Simulation summary

Crystal, Space group, System, Method, Remark, Result, experimental value
Zn2Cd2KAs3, #166, -, r2SCAN meta-GGA, -, lattice parameter along the a axis 4.236 Å; c-axis lattice parameter 37.85 Å; volumetric mass density 5.246 g/cc; mean nearest-neighbour distance 2.671 Å, -
mitrofanovite Pt3Te4, -, -, r2SCAN meta-GGA, -, lattice parameter along the a axis 4.008 Å; c-axis lattice parameter 36.85 Å; volumetric mass density 10.64 g/cc; mean nearest-neighbour distance 2.648 Å; smallest first-neighbour distance of platinum 2.613 Å; longest Pt–neighbour distance in the first coordination sphere 2.745 Å, "a = 3.99, c = 35.4 Å (trigonal layered mitrofanovite, single crystal, hexagonal setting, synchrotron X-ray diffraction)"
V2AgScO7, #5, -1.6% uniaxial strain along [100], HSE06 hybrid DFT, -, lattice parameter along the a axis 7.206 Å; lattice parameter b 8.715 Å; c-axis lattice parameter 4.972 Å; volumetric mass density 4.014 g/cc; mean nearest-neighbour distance 1.787 Å; smallest first-neighbour distance of silver 2.348 Å, -
Nb3TiCN3, #156, -, r2SCAN meta-GGA, -, lattice parameter along the a axis 3.051 Å; c-axis lattice parameter 10.65 Å; volumetric mass density 7.356 g/cc; mean nearest-neighbour distance 2.177 Å, -
GeSnO4, C2, at 7.5 GPa, r2SCAN meta-GGA, -, lattice parameter along the a axis 5.293 Å; lattice parameter b 9.489 Å; c-axis lattice parameter 6.376 Å; volumetric mass density 5.333 g/cc; mean nearest-neighbour distance 1.791 Å; smallest first-neighbour distance of oxygen 1.708 Å, -
BiAlPt2ZrHf, #82, -1% uniaxial strain along [001], r2SCAN meta-GGA, -, lattice parameter along the a axis 6.367 Å; c-axis lattice parameter 12.54 Å; volumetric mass density 11.71 g/cc; mean nearest-neighbour distance 2.667 Å; smallest first-neighbour distance of bismuth 2.812 Å; longest Bi–neighbour distance in the first coordination sphere 3.194 Å, -
TaHf2VSi4, #47, at 12 GPa, r2SCAN meta-GGA, -, lattice parameter along the a axis 3.580 Å; lattice parameter b 4.407 Å; c-axis lattice parameter 7.432 Å; volumetric mass density 9.931 g/cc; mean nearest-neighbour distance 2.546 Å; smallest first-neighbour distance of vanadium 2.490 Å, -
Ni5Pt4, #139, +0.8% biaxial strain in the (001) plane, DFT (PBEsol), -, lattice parameter along the a axis 7.867 Å; c-axis lattice parameter 3.680 Å; volumetric mass density 15.66 g/cc; mean nearest-neighbour distance 2.537 Å; smallest first-neighbour distance of platinum 2.518 Å; longest Pt–neighbour distance in the first coordination sphere 2.830 Å, -
NbW3S4Se4, Imm2, +2% uniaxial strain along [001], r2SCAN+D3(BJ), -, lattice parameter along the a axis 3.259 Å; lattice parameter b 25.31 Å; c-axis lattice parameter 5.779 Å; volumetric mass density 7.583 g/cc; mean nearest-neighbour distance 2.461 Å; smallest first-neighbour distance of niobium 2.454 Å, -
BiSc2LiO6, #146, R3 order with 25% unlike pairs, HSE06 hybrid DFT, -, lattice parameter along the a axis 5.343 Å; c-axis lattice parameter 14.37 Å; volumetric mass density 5.634 g/cc; mean nearest-neighbour distance 2.047 Å, -
AlCd2AgS4, #121, -, HSE06 hybrid DFT, -, lattice parameter along the a axis 8.241 Å; lattice parameter b 8.241 Å; c-axis lattice parameter 11.03 Å; volumetric mass density 4.326 g/cc; mean nearest-neighbour distance 2.372 Å, -
Ga4CoIrSc2, #38, -1% biaxial strain in the (001) plane, r2SCAN meta-GGA, -, lattice parameter along the a axis 6.523 Å; lattice parameter b 4.046 Å; c-axis lattice parameter 9.633 Å; volumetric mass density 8.098 g/cc; mean nearest-neighbour distance 2.519 Å; smallest first-neighbour distance of iridium 2.525 Å, -
Ni2Sc2Ge3, #63, -, r2SCAN meta-GGA, -, lattice parameter along the a axis 3.935 Å; lattice parameter b 17.03 Å; c-axis lattice parameter 6.564 Å; volumetric mass density 6.421 g/cc; mean nearest-neighbour distance 2.480 Å, -
SnW2S6, #156, -2% biaxial strain in the (0001) plane, r2SCAN+D3(BJ), -, lattice parameter along the a axis 3.236 Å; c-axis lattice parameter 18.61 Å; volumetric mass density 6.678 g/cc; mean nearest-neighbour distance 2.444 Å; smallest first-neighbour distance of tin 2.493 Å; longest Sn–neighbour distance in the first coordination sphere 2.493 Å, -
NbKS3, #38, -, DFT (PBEsol), -, lattice parameter along the a axis 4.635 Å; lattice parameter b 6.899 Å; c-axis lattice parameter 7.163 Å; volumetric mass density 3.309 g/cc; mean nearest-neighbour distance 2.475 Å, -
Sn2Cu5S7, C2, +2.4% biaxial strain in the (100) plane, r2SCAN meta-GGA, -, lattice parameter along the a axis 11.75 Å; lattice parameter b 5.518 Å; c-axis lattice parameter 8.706 Å; volumetric mass density 4.652 g/cc; mean nearest-neighbour distance 2.320 Å; smallest first-neighbour distance of copper 2.292 Å, "Sn2Cu5S7 (C2): a = 12.058, b = 5.406, c = 8.503 Å (293 K, synchrotron powder diffraction, on the paper's own axes)"
RuNiCu, Imm2, at 5 GPa, r2SCAN meta-GGA, -, lattice parameter along the a axis 2.514 Å; lattice parameter b 3.607 Å; c-axis lattice parameter 7.748 Å; volumetric mass density 10.55 g/cc; mean nearest-neighbour distance 2.514 Å; smallest first-neighbour distance of nickel 2.514 Å, -
RuSrO3, #186, at 15 GPa, r2SCAN meta-GGA, -, lattice parameter along the a axis 5.264 Å; c-axis lattice parameter 4.899 Å; volumetric mass density 6.688 g/cc; mean nearest-neighbour distance 2.096 Å; smallest first-neighbour distance of ruthenium 1.961 Å; longest Ru–neighbour distance in the first coordination sphere 1.971 Å, "RuSrO3 (orthorhombic perovskite, Pnma) at ambient pressure: density = 6518 kg/m³"
NbTaIn2O8, #3, -, r2SCAN meta-GGA, -, lattice parameter along the a axis 4.855 Å; lattice parameter b 5.807 Å; c-axis lattice parameter 5.170 Å; volumetric mass density 7.197 g/cc; mean nearest-neighbour distance 1.961 Å; conventional unit cell angle β 91.18 °, -
Sn2TeSe6, #12, -, r2SCAN+rVV10, -, lattice parameter along the a axis 16.68 Å; lattice parameter b 3.869 Å; c-axis lattice parameter 7.739 Å; volumetric mass density 5.726 g/cc; mean nearest-neighbour distance 2.727 Å; conventional unit cell angle β 103.0 °, -
W2NbGe2Si4, #42, -, r2SCAN meta-GGA, -, lattice parameter along the a axis 4.631 Å; lattice parameter b 8.036 Å; c-axis lattice parameter 13.87 Å; volumetric mass density 9.244 g/cc; mean nearest-neighbour distance 2.639 Å; smallest first-neighbour distance of silicon 2.620 Å, -
Ir2Ni2Cu2AlGa5, I4mm, at 4 GPa, r2SCAN meta-GGA, -, lattice parameter along the a axis 4.206 Å; c-axis lattice parameter 17.22 Å; volumetric mass density 10.95 g/cc; mean nearest-neighbour distance 2.523 Å; smallest first-neighbour distance of nickel 2.481 Å; longest Ni–neighbour distance in the first coordination sphere 2.974 Å, -
Co5Mn3, #25, +4.5% biaxial strain in the (001) plane, DFT (PBEsol), doubtful, lattice parameter along the a axis 2.528 Å; lattice parameter b 8.117 Å; c-axis lattice parameter 4.142 Å; volumetric mass density 8.975 g/cc; mean nearest-neighbour distance 2.422 Å; smallest first-neighbour distance of cobalt 2.421 Å, -
C4H6N2Te2Ge, #59, at 2 GPa, r2SCAN+D3(BJ), -, lattice parameter along the a axis 7.370 Å; lattice parameter b 10.12 Å; c-axis lattice parameter 5.566 Å; volumetric mass density 3.279 g/cc; mean nearest-neighbour distance 1.278 Å; smallest first-neighbour distance of germanium 1.873 Å, -
W2Zr, #227, -, r2SCAN meta-GGA, -, lattice parameter along the a axis 7.636 Å; volumetric mass density 13.69 g/cc; mean nearest-neighbour distance 2.855 Å, "a = 7.63 Å (C15), density = 14.31 g/cm³ (Cu2Mg type)"
Ga2TeSe4, #87, -, HSE06 hybrid DFT, -, lattice parameter along the a axis 7.672 Å; c-axis lattice parameter 6.448 Å; volumetric mass density 5.101 g/cc; mean nearest-neighbour distance 2.486 Å; smallest first-neighbour distance of gallium 2.431 Å; longest Ga–neighbour distance in the first coordination sphere 2.431 Å, -
Mn3Pt, Pm-3n, spins up-up-down, DFT (PBEsol), -, lattice parameter along the a axis 4.621 Å; volumetric mass density 12.12 g/cc; mean nearest-neighbour distance 2.368 Å, -
Cd2SnHg3Te6, Cm, at 6 GPa, r2SCAN meta-GGA, -, lattice parameter along the a axis 13.96 Å; lattice parameter b 4.202 Å; c-axis lattice parameter 11.91 Å; volumetric mass density 9.011 g/cc; mean nearest-neighbour distance 2.942 Å; smallest first-neighbour distance of tin 2.961 Å, -
Hg3MnSe4, #215, no spin, DFT (PBEsol), -, lattice parameter along the a axis 5.997 Å; volumetric mass density 7.490 g/cc; mean nearest-neighbour distance 2.419 Å, -
TiPt2S5Se, Cm, -, r2SCAN+D3(BJ), -, lattice parameter along the a axis 12.79 Å; lattice parameter b 3.521 Å; c-axis lattice parameter 7.987 Å; volumetric mass density 6.452 g/cc; mean nearest-neighbour distance 2.380 Å; conventional unit cell angle β 104.3 °, -
CdSnZn2Te4, I-4, -, DFT (PBEsol), -, lattice parameter along the a axis 6.514 Å; c-axis lattice parameter 12.51 Å; volumetric mass density 5.458 g/cc; mean nearest-neighbour distance 2.713 Å, -
Y3Ge7, Cmmm, -, r2SCAN meta-GGA, -, lattice parameter along the a axis 4.005 Å; lattice parameter b 25.01 Å; c-axis lattice parameter 4.123 Å; volumetric mass density 6.233 g/cc; mean nearest-neighbour distance 2.839 Å, -